{"formula": "c-boron monoarsenide", "case": "+1.5% uniaxial strain along [111]", "experiment": "unstrained BAs (F-43m): volume 13.63 Å³/atom (diffraction)", "xc": "SCAN", "atomic volume [Å³ per atom]": 13.8}
{"formula": "Li2ZnCdAs2", "sg": "P-4m2", "xc": "LDA", "atomic volume [Å³ per atom]": 17.8}
{"formula": "ZrSiC2", "sg": "P3m1", "xc": "MACE-MPA-0 (machine-learned potential)", "atomic volume [Å³ per atom]": 13.4}
{"formula": "A15 Ta3Sb", "experiment": "volume 18.24 Å³/atom (diffraction)", "xc": "PET-OMAD-S (machine-learned potential)", "atomic volume [Å³ per atom]": 18.0}
{"formula": "body-centered cubic elemental potassium", "case": "at 6 GPa", "experiment": "K (Im-3m) at ambient pressure: volume 71.77 Å³/atom (66 K, diffraction)", "xc": "PET-OMAD-S (machine-learned potential)", "atomic volume [Å³ per atom]": 38.7}
{"formula": "Ba2InVO6", "sg": "Fm-3m", "xc": "PBEsol", "atomic volume [Å³ per atom]": 13.2}
{"formula": "fcc titanium", "experiment": "Ti (P63/mmc): volume 17.64 Å³/atom (diffraction)", "xc": "CHGNet 0.3.0 (machine-learned potential)", "atomic volume [Å³ per atom]": 17.4}
{"formula": "zinc-blende aluminum monophosphide", "case": "+1% biaxial strain in the (001) plane", "xc": "PBE", "atomic volume [Å³ per atom]": 21.1}
{"formula": "fluorite-type cobalt disilicide", "case": "-1% uniaxial strain along [001]", "experiment": "unstrained CoSi2 (Fm-3m): volume 12.87 Å³/atom (diffraction)", "xc": "PET-OMat-S (machine-learned potential)", "atomic volume [Å³ per atom]": 12.8}
{"formula": "gallium monoarsenide", "case": "-1.2% biaxial strain in the (001) plane", "experiment": "unstrained GaAs (F-43m): volume 22.59 Å³/atom (diffraction)", "xc": "Tersoff (force field)", "atomic volume [Å³ per atom]": 22.2}
{"formula": "B2 ScCu", "experiment": "volume 17.26 Å³/atom (diffraction)", "xc": "PET-OMAD-S (machine-learned potential)", "atomic volume [Å³ per atom]": 16.5}
{"formula": "GaAlP2", "sg": "P3m1", "case": "at 2 GPa", "xc": "GFN1-xTB (tight binding)", "atomic volume [Å³ per atom]": 21.3}
{"formula": "ZrPtGe", "sg": "F-43m", "case": "at 6 GPa", "experiment": "ZrPtGe (Pnma) at ambient pressure: volume 16.91 Å³/atom (295 K, diffraction)", "xc": "SCAN", "atomic volume [Å³ per atom]": 18.4}
{"formula": "B2NP", "sg": "P3m1", "case": "-0.75% biaxial strain in the (0001) plane", "xc": "PBEsol", "atomic volume [Å³ per atom]": 8.6}
{"formula": "TiTa3", "sg": "Cmmm", "xc": "PBEsol", "atomic volume [Å³ per atom]": 17.4}
{"formula": "copper", "case": "-2.25% biaxial strain in the (001) plane", "experiment": "unstrained Cu (Fm-3m): volume 11.81 Å³/atom (diffraction)", "xc": "GFN1-xTB (tight binding)", "atomic volume [Å³ per atom]": 13.8}
{"formula": "zinc-blende ZnS", "sg": "F-43m", "case": "+1.5% biaxial strain in the (001) plane", "experiment": "unstrained ZnS (F-43m): volume 19.84 Å³/atom (diffraction)", "xc": "LDA", "atomic volume [Å³ per atom]": 18.7}
{"formula": "SrAs2O6", "sg": "P-31m", "xc": "LDA", "atomic volume [Å³ per atom]": 12.2}
{"formula": "zinc-blende lead monosulfide", "experiment": "PbS (Fm-3m): volume 25.86 Å³/atom (120 K, diffraction)", "xc": "PET-OMAD-S (machine-learned potential)", "atomic volume [Å³ per atom]": 34.8}
{"formula": "alpha-elemental tantalum", "case": "at 1.5 GPa", "experiment": "Ta (Im-3m) at ambient pressure: volume 18.01 Å³/atom (diffraction)", "xc": "optB88-vdW", "atomic volume [Å³ per atom]": 18.0}
{"formula": "MgZnSe2", "sg": "P3m1", "xc": "PET-OMat-S (machine-learned potential)", "atomic volume [Å³ per atom]": 25.3}
{"formula": "L12 PtCu3", "xc": "PBEsol", "atomic volume [Å³ per atom]": 12.4}
{"formula": "ZrAg2Zn", "sg": "Fm-3m", "xc": "r2SCAN+rVV10", "atomic volume [Å³ per atom]": 17.4}
{"formula": "rutile osmium(IV) oxide", "case": "-1.5% biaxial strain in the (110) plane", "experiment": "unstrained OsO2 (P42/mnm): volume 10.75 Å³/atom (diffraction)", "xc": "PET-OMat-S (machine-learned potential)", "atomic volume [Å³ per atom]": 10.7}
{"formula": "InGaAsSb", "sg": "P4mm", "xc": "PET-OMAD-S (machine-learned potential)", "atomic volume [Å³ per atom]": 25.1}
{"formula": "In2GaP3", "sg": "I-4m2", "xc": "PBE", "atomic volume [Å³ per atom]": 24.5}
{"formula": "NaLi3S2", "sg": "Pn-3m", "xc": "LDA", "atomic volume [Å³ per atom]": 17.0}
{"formula": "CdZnS2", "sg": "R3m", "xc": "PET-OMAD-S (machine-learned potential)", "atomic volume [Å³ per atom]": 21.9}
{"formula": "Ca3PbTe4", "sg": "Pm-3m", "xc": "PBEsol", "atomic volume [Å³ per atom]": 32.1}
{"formula": "TiWCuAl", "sg": "F-43m", "xc": "LDA", "atomic volume [Å³ per atom]": 14.0}
{"formula": "rock-salt PbSe", "sg": "Fm-3m", "case": "+4.5% uniaxial strain along [001]", "experiment": "unstrained PbSe (Fm-3m): volume 28.45 Å³/atom (120 K, diffraction)", "xc": "PET-OMat-S (machine-learned potential)", "atomic volume [Å³ per atom]": 31.1}
{"formula": "rock-salt strontium monoxide", "case": "+0.5% biaxial strain in the (111) plane", "experiment": "unstrained SrO (Fm-3m): volume 17.18 Å³/atom (diffraction)", "xc": "PBEsol+D3(BJ)", "atomic volume [Å³ per atom]": 16.5}